Calculated properties

Ge2Sc2Se5 (P-3m1) was studied in LDA (remark: doubtful: it includes the strain energy of another functional's geometry), where its formation energy equals -1.01 eV/atom. HfCSi4N8 (Pm) was studied in GGA-PBEsol, where its formation energy equals -0.72 eV/atom. W2SeTe3 (P3m1) was studied in LAK (remark: doubtful: it includes the strain energy of another functional's geometry), where its formation energy equals -0.02 eV/atom. TaW3 (Cmmm) was studied in LAK, where its formation energy equals -0.04 eV/atom. Within GGA-PBE, Cu6PbSb (P4/mmm) is found to have a formation energy of 0.18 eV/atom. Ag7CuNi4Sn4 (Pm) was studied in r²SCAN (remark: doubtful: it includes the strain energy of another functional's geometry), where its formation energy equals 0.08 eV/atom. YLuSi2O7 (C2) was studied in GGA-PBEsol, where its formation energy equals -3.29 eV/atom. Within vdW-DF-cx, IrCu2Al (Cmmm) (remark: doubtful: it includes the strain energy of another functional's geometry) is found to have a formation energy of -0.12 eV/atom. AlB3N3Sb (Pmm2) was studied in r2SCAN+D3(BJ), where its formation energy equals -0.03 eV/atom. Within GGA-PBEsol, ordered Ta0.5Nb0.5NiAl2 (Cm) is found to have a formation energy of -0.24 eV/atom. Hf4Zr2CP5 (Cm) was studied in GGA-PBEsol, where its formation energy equals -1.27 eV/atom. Within PET-OMAD-S (machine-learned potential), InSc4AlSb6 (Cm) is found to have a formation energy of -0.27 eV/atom. Within GGA-PBEsol, β-MgPd3 is found to have a formation energy of -0.46 eV/atom. Within AM05, Rb2Ni3S4 (Fmmm) (remark: doubtful: it includes the strain energy of another functional's geometry) is found to have a formation energy of -0.70 eV/atom. Within GGA-PBEsol, Ca6AgIn (P-6m2) is found to have a formation energy of -0.14 eV/atom. Ni3Cu3Sn2 (Pmm2) was studied in SevenNet-0 (machine-learned potential), where its formation energy equals -0.10 eV/atom. Within GGA-PBEsol, SrCaHf2O6 (P4/mmm) is found to have a formation energy of -3.41 eV/atom. ScAl3C3 (P-6m2) was studied in r²SCAN, where its formation energy equals 0.15 eV/atom. GeSi3O8 (Cmmm) was studied in GGA-PBE (remark: doubtful: it includes the strain energy of another functional's geometry), where its formation energy equals -2.27 eV/atom. In experiments on CoPt (P4/mmm), the formation enthalpy is -25 kJ/mol (thermochemical compilation). L11 CoPt was studied in LAK (remark: doubtful: it includes the strain energy of another functional's geometry), where its formation energy equals -0.13 eV/atom. B4N3As (P-6m2) was studied in r2SCAN+D3(BJ), where its formation energy equals 0.18 eV/atom. Li6SiWO8 (P-42m) was studied in r²SCAN (remark: doubtful: it includes the strain energy of another functional's geometry), where its formation energy equals -2.11 eV/atom. Mg16HoCo12 (I-43m) was studied in GGA-PBE, where its formation energy equals 0.07 eV/atom. Within PET-OMat-S+D3(BJ) (machine-learned potential), ordered W0.5Mo0.5S1.75Se0.25 (Cm) is found to have a formation energy of -0.94 eV/atom.